Computed values

Within hybrid DFT (HSE06), InNa3O3 (P21/c, No. 14) is found to have a calculated band gap of 3.13 eV.
FeB2 (Pnma, No. 62) was studied in DD-r2SCANH, where its calculated band gap equals 0.70 eV.
Within DFT (r2SCAN), Hg5OS4 (I-4m2, No. 119) is found to have a calculated band gap of 0.00 eV.
Within DD-r2SCANH, Al4B6O15 (R3) is found to have a calculated band gap of 10.14 eV.
CuLaOSe (P4/nmm, No. 129) was studied in DD-RSH-CAM with spin-orbit coupling, where its calculated band gap equals 3.19 eV. Measurements on it find a band gap of 2.8 eV (powder, diffuse reflectance absorption edge).
Within r2SCAN+rVV10, PbK6Se4 (P63mc, No. 186) is found to have a calculated band gap of 2.04 eV.
Within r2SCAN+rVV10, Hg2TeO4 (C2/c) is found to have a calculated band gap of 2.05 eV.
Within hybrid DFT (HSE06), delta-GaSe is found to have a calculated band gap of 1.86 eV. Measurements on GaSe (P63mc) find a band gap of 2.3 eV (film, 3 layers, 77 K, scanning tunnelling spectroscopy).
CdCu2PbTe3S (Cm, No. 8) was studied in r2SCAN+rVV10, where its calculated band gap equals 0.00 eV.
Within hybrid DFT (HSE06), ordered Cd0.25Zn0.75Se (P-43m, No. 215) is found to have a calculated band gap of 2.04 eV. As measured, Cd0.25Zn0.75Se (alloy, F-43m) has a band gap of 2.46 eV (film, 15 K, photoluminescence).
chalcopyrite GaSb0.5As0.5 was studied in HSEsol, where its calculated band gap equals 1.08 eV. In the lab, GaSb0.5As0.5 (alloy, F-43m) shows a band gap of 0.81 eV.
InGaN2 (Pmc21) was studied in hybrid DFT (HSE06), where its calculated band gap equals 1.59 eV. Experimentally, In0.5Ga0.5N (alloy, wurtzite, P63mc) has a band gap of 1.75 eV (film, 295 K, optical absorption).
rock-salt PbSe (Fm-3m) was studied in HSE06+D3 (remark: without spin-orbit coupling), where its calculated band gap equals 0.57 eV. Experimentally, it has a band gap of 0.27 eV (powder, diffuse reflectance).
Within DFT (r2SCAN), NbHf2C3 (Immm, No. 71) is found to have a calculated band gap of 0.00 eV.
Within hybrid DFT (HSE06), PtSi3P2 (P1) is found to have a calculated band gap of 1.02 eV.
ilmenite-type ZnSiO3 (R-3, No. 148) was studied in DD-RSH-CAM with spin-orbit coupling, where its calculated band gap equals 7.64 eV.